{"formula": "ZrCuGa", "sg": "P-6m2", "case": "(11-20) surface, 6.2 Å film", "xc": "r2SCAN", "mean nearest-neighbour (NN) spacing [Å]": 2.560, "film thickness (nucleus to nucleus) [Å]": 4.433, "shortest interatomic contact [Å]": 2.410}
{"formula": "(110)-oriented Zr2Ni2GaSb surface", "sg": "I-42d", "case": "10.5 Å film", "xc": "HSE06", "remark": "doubtful: it includes the strain energy of another functional's geometry", "specific surface energy [J/m2]": 2.00}
{"formula": "ordered SrSi0.25Ge0.75F", "sg": "Pm", "xc": "PET-MAD-S 1.6+D3(BJ) (machine-learned potential)", "formation energy [eV atom⁻¹]": -2.40}
{"formula": "La3Ga3Al", "sg": "P-1", "case": "gadolinium incorporated on the lanthanum sublattice (Gd(La)) (next to 4 Al and 7 Ga), 1 in 12", "xc": "HSE06", "density of states N(E) averaged over approximately EF ± 0.4 eV [states/eV per atom]": 0.489, "spin polarization near the Fermi level [%]": 23.33, "total spin moment per cell [Bohr magnetons]": 11.49, "largest single-site spin moment (m_max) [Bohr magnetons]": 7.352}
{"formula": "NbCr2Se5S", "sg": "Cm", "xc": "rev-vdW-DF2", "magnetization M [μB/atom]": 0.54}
{"formula": "Zr3As2", "sg": "Pnma", "case": "(100) surface, 10.5 Å film", "xc": "WC", "work function Φ [eV]": 3.80}
{"formula": "In2SnMoO8", "sg": "Cmmm", "case": "neutral molybdenum antisite on the indium site (Mo(In)), 24-atom cell, from the pure elements", "xc": "r2SCAN", "defect formation enthalpy ΔHf [eV]": -0.60}
{"formula": "Gd2CuO4 (gadolinium cuprate)", "sg": "I4/mmm", "case": "(100) face, 3.9 Å film", "xc": "r²SCAN+SOC", "electron affinity χ [eV]": 4.91}
{"formula": "Sr3NBi", "sg": "P63/mmc", "case": "(11-20) surface, 7.2 Å film", "xc": "HSE06", "calculated Eg (direct) [eV]": 0.156, "expt.": "bulk Sr3NBi (Pm-3m): band gap 0.89 eV (powder, diffuse reflectance)"}
{"formula": "Zr2Rh2Au", "sg": "P4/mbm", "xc": "PBEsol", "remark": "without LO-TO splitting", "highest Γ-point phonon frequency [1/cm]": 236}
{"formula": "(100)-oriented Sc2CoAl4Ge2 surface", "sg": "I4/mmm", "case": "4.0 Å film", "xc": "HSE06", "work function Φ [eV]": 4.02}
{"formula": "La2NbO5", "sg": "I4/m", "case": "sulfur incorporated on the oxygen sublattice (S(O)) (next to 4 La), 1 in 20", "xc": "PBEsol", "cell parameter a [Å]": 9.051, "length of lattice vector c [Å]": 6.283, "avg. dopant–NN distance (4 neighbors) [Å]": 2.783, "change in average atomic volume [%]": 5.763}
{"formula": "ZrF4", "sg": "P21/c", "case": "(001) surface, 7.7 Å film", "xc": "HSE06", "specific surface energy [J/m2]": 0.49}
{"formula": "Sr2CdAs2", "sg": "Cmc21", "case": "neutral arsenic-site vacancy (V(As)) (8-fold site), 30-atom cell, from the pure elements", "xc": "r2SCAN", "defect formation enthalpy ΔHf [eV]": 3.29}
{"formula": "(110)-oriented zincblende beryllium oxide surface", "case": "13.4 Å film", "xc": "PBEsol", "specific surface energy [J/m2]": 1.63}
{"formula": "NaCl-type cadmium sulfide", "case": "gadolinium incorporated on the cadmium sublattice (Gd(Cd)), 1 in 16", "xc": "HISS", "calculated widest gap in the density of states around EF [eV]": 1.645, "calculated energy of the lowest unoccupied state relative to the highest occupied state [eV]": 0.000, "expt.": "undoped CdS (hexagonal, P63mc): band gap 2.42 eV"}
{"formula": "Rh4Ni", "sg": "I4/m", "xc": "PET-OMat-S (machine-learned potential)", "average volume per atom [Å³ per atom]": 13.5}
{"formula": "V2Al3", "sg": "P4/m", "xc": "optB86b-vdW", "density of states N(E) averaged over approximately EF ± 0.2 eV [states/eV per atom]": 0.712}
{"formula": "(101)-oriented ScV2 surface", "sg": "I4/mmm", "case": "9.0 Å film", "xc": "rev-vdW-DF2", "work function Φ [eV]": 3.76}
{"formula": "ordered MoS1.4Se0.2Te0.4", "sg": "Cm", "case": "two-dimensional crystal, 1 layer", "xc": "r²SCAN+D3(BJ)", "calculated Eg (direct) [eV]": 1.623}
{"formula": "Mg2AuAg", "case": "film with its surfaces parallel to the (110) planes, about 9 Å thick, with Cu for the outermost Ag", "xc": "PBEsol", "remark": "doubtful", "density of states N(E) averaged over approximately EF ± 0.2 eV [states/eV per atom]": 0.359}
{"formula": "SrCaRuH6", "sg": "F-43m", "xc": "rMS-RPBEl", "formation energy [eV atom⁻¹]": -0.53}
{"formula": "YbMnSb2", "sg": "P4/nmm", "case": "Pb substituting for Sb (8-fold site), 1 in 16", "xc": "r2SCAN", "remark": "doubtful", "energy of substitution [eV]": 0.72}
{"formula": "PbZnTe2", "sg": "R3m", "case": "two-dimensional crystal, 3 layers", "xc": "SCAN", "remark": "doubtful", "VBM depth below vacuum [eV]": 5.50}
{"formula": "(0001)-oriented InSnBr3 surface", "sg": "R-3", "case": "14.2 Å film", "xc": "r2SCAN", "calculated band gap Eg [eV]": 2.62}
{"formula": "ordered In0.5Al0.5Se0.75S0.25", "sg": "Cm", "xc": "MGGAC", "remark": "doubtful: so small a gap may close between the k-points", "calculated band gap Eg [eV]": 0.07}
{"formula": "MgGa2S2Te2", "sg": "P1", "xc": "MACE-MPA-0 (machine-learned potential)", "ΘD (elastic) [K]": 219.1}
{"formula": "NaZr2AsTe2", "sg": "R-3m", "case": "(11-20) surface, 4.0 Å film", "xc": "PBEsol", "specific surface energy [J/m2]": 0.70}
{"formula": "SrMoO4 (strontium molybdate)", "sg": "P21/c", "xc": "HISS", "calculated widest gap in the density of states around EF [eV]": 6.783, "calculated energy of the lowest unoccupied state relative to the highest occupied state [eV]": 6.783}
{"formula": "(100)-oriented SrRuSi3 surface", "sg": "I4mm", "case": "8.4 Å film", "xc": "PBEsol", "calculated band gap Eg [eV]": 0.00}
{"formula": "Ba2Rh2Zn", "sg": "R-3m", "case": "(11-20) surface, 4.4 Å film", "xc": "r2SCAN", "density of states N(E) averaged over approximately EF ± 0.2 eV [states/eV per atom]": 0.393}
{"formula": "(010)-oriented RbGeF2Cl surface", "sg": "P21/m", "case": "12.0 Å film", "xc": "HSE06", "VBM depth below vacuum [eV]": 6.58}